Simulation summary

Formula & Space group & Method & Result & experiment \\
\hline
CuAl2 & I4/mmm & GGA-PBEsol & single-crystal elastic constant C13 70.03 GPa; single-crystal elastic constant C33 165.1 GPa; single-crystal elastic constant C44 6.39 GPa; Poisson's ratio ν$_{H}$ in the Hill approximation 0.406 & CuAl2 (I4/mcm): Poisson's ratio = 0.34 (4.2 K, ultrasonic pulse-echo) \\
trigonal Mo$_{2}$Nb & No. 164 & GGA-PBEsol & single-crystal elastic constant C13 194.2 GPa; single-crystal elastic constant C33 346.6 GPa; single-crystal elastic constant C44 124.4 GPa; Poisson's ratio ν$_{H}$ in the Hill approximation 0.318; longitudinal sound velocity v$_{l}$ (polycrystalline) 6.238 km s⁻¹; transverse elastic wave velocity in the polycrystal 3.223 km s⁻¹ & - \\
tetragonal Al$_{2}$NiRh & No. 123 & GGA-PBEsol & single-crystal elastic constant C13 161.2 GPa; single-crystal elastic constant C33 246.9 GPa; single-crystal elastic constant C44 123.1 GPa; Poisson's ratio ν$_{H}$ in the Hill approximation 0.304; longitudinal sound velocity v$_{l}$ (polycrystalline) 6.526 km s⁻¹; transverse elastic wave velocity in the polycrystal 3.462 km s⁻¹ & - \\
tetragonal CoRu$_{2}$Nb & No. 123 & GGA-PBE & single-crystal elastic constant C13 212.6 GPa; single-crystal elastic constant C33 349.1 GPa; single-crystal elastic constant C44 170.0 GPa; Poisson's ratio ν$_{H}$ in the Hill approximation 0.297; longitudinal sound velocity v$_{l}$ (polycrystalline) 6.282 km s⁻¹; transverse elastic wave velocity in the polycrystal 3.374 km s⁻¹ & - \\
tetragonal Zn$_{6}$CdCaS$_{8}$ & No. 111 & GGA-PBE & single-crystal elastic constant C13 51.81 GPa; single-crystal elastic constant C33 81.04 GPa; single-crystal elastic constant C44 26.36 GPa; Poisson's ratio ν$_{H}$ in the Hill approximation 0.344; longitudinal sound velocity v$_{l}$ (polycrystalline) 4.904 km s⁻¹; transverse elastic wave velocity in the polycrystal 2.389 km s⁻¹ & - \\
Al4PAs3 & P3m1 & DFT-LDA & single-crystal elastic constant C13 37.80 GPa; single-crystal elastic constant C33 160.8 GPa; single-crystal elastic constant C44 34.86 GPa; Poisson's ratio ν$_{H}$ in the Hill approximation 0.267; Vickers hardness H$_{V}$ from an empirical formula 6.478 GPa; longitudinal sound velocity v$_{l}$ (polycrystalline) 6.231 km s⁻¹ & - \\
tetragonal Ca$_{4}$SbBiO & No. 107 & r²SCAN & single-crystal elastic constant C13 26.25 GPa; single-crystal elastic constant C33 65.15 GPa; single-crystal elastic constant C44 30.26 GPa & - \\
trigonal Al$_{3}$Ga$_{2}$InP$_{6}$ & No. 157 & r²SCAN & single-crystal elastic constant C13 39.79 GPa; single-crystal elastic constant C33 181.2 GPa; single-crystal elastic constant C44 40.03 GPa; Poisson's ratio ν$_{H}$ in the Hill approximation 0.260; Vickers hardness H$_{V}$ from an empirical formula 7.387 GPa; longitudinal sound velocity v$_{l}$ (polycrystalline) 6.664 km s⁻¹ & - \\
tetragonal TiSiC$_{2}$ & No. 115 & GGA-PBE & single-crystal elastic constant C13 128.6 GPa; single-crystal elastic constant C33 293.1 GPa; single-crystal elastic constant C44 53.77 GPa; Poisson's ratio ν$_{H}$ in the Hill approximation 0.346; longitudinal sound velocity v$_{l}$ (polycrystalline) 8.669 km s⁻¹; transverse elastic wave velocity in the polycrystal 4.202 km s⁻¹ & - \\
TiTaCN & P4/mmm & GGA-PBEsol & single-crystal elastic constant C13 125.4 GPa; single-crystal elastic constant C33 718.2 GPa; single-crystal elastic constant C44 174.1 GPa; Poisson's ratio ν$_{H}$ in the Hill approximation 0.226; longitudinal sound velocity v$_{l}$ (polycrystalline) 7.660 km s⁻¹; transverse elastic wave velocity in the polycrystal 4.556 km s⁻¹ & - \\
Sr6GaN5 & P63/mcm & GGA-PBE & single-crystal elastic constant C13 24.48 GPa; single-crystal elastic constant C33 126.4 GPa; single-crystal elastic constant C44 16.24 GPa; Poisson's ratio ν$_{H}$ in the Hill approximation 0.300; longitudinal sound velocity v$_{l}$ (polycrystalline) 4.734 km s⁻¹; transverse elastic wave velocity in the polycrystal 2.528 km s⁻¹ & - \\
trigonal Sc$_{2}$AlN$_{3}$ & No. 164 & GGA-PBE & single-crystal elastic constant C13 87.42 GPa; single-crystal elastic constant C33 463.6 GPa; single-crystal elastic constant C44 133.6 GPa; Poisson's ratio ν$_{H}$ in the Hill approximation 0.222; longitudinal sound velocity v$_{l}$ (polycrystalline) 9.817 km s⁻¹; transverse elastic wave velocity in the polycrystal 5.866 km s⁻¹ & - \\
trigonal vanadium(IV) sulfide (VS$_{2}$) & No. 164 & rev-vdW-DF2 & single-crystal elastic constant C13 17.53 GPa; single-crystal elastic constant C33 48.27 GPa; single-crystal elastic constant C44 19.74 GPa; Poisson's ratio ν$_{H}$ in the Hill approximation 0.200 & - \\
tetragonal SnSi$_{4}$C$_{5}$ & No. 82 & GGA-PBEsol & single-crystal elastic constant C13 129.8 GPa; single-crystal elastic constant C33 350.5 GPa; single-crystal elastic constant C44 207.1 GPa; Poisson's ratio ν$_{H}$ in the Hill approximation 0.188; Vickers hardness H$_{V}$ from an empirical formula 24.10 GPa; longitudinal sound velocity v$_{l}$ (polycrystalline) 9.835 km s⁻¹ & - \\
tetragonal MgSrO$_{2}$ & No. 123 & AM05 & single-crystal elastic constant C13 57.01 GPa; single-crystal elastic constant C33 217.0 GPa; single-crystal elastic constant C44 72.47 GPa; Poisson's ratio ν$_{H}$ in the Hill approximation 0.227; longitudinal sound velocity v$_{l}$ (polycrystalline) 6.924 km s⁻¹; transverse elastic wave velocity in the polycrystal 4.116 km s⁻¹ & - \\
Sn3PtS8 & R-3m & GGA-PBE & single-crystal elastic constant C13 19.38 GPa; single-crystal elastic constant C33 97.17 GPa; single-crystal elastic constant C44 25.16 GPa; Poisson's ratio ν$_{H}$ in the Hill approximation 0.230; longitudinal sound velocity v$_{l}$ (polycrystalline) 4.002 km s⁻¹; transverse elastic wave velocity in the polycrystal 2.371 km s⁻¹ & - \\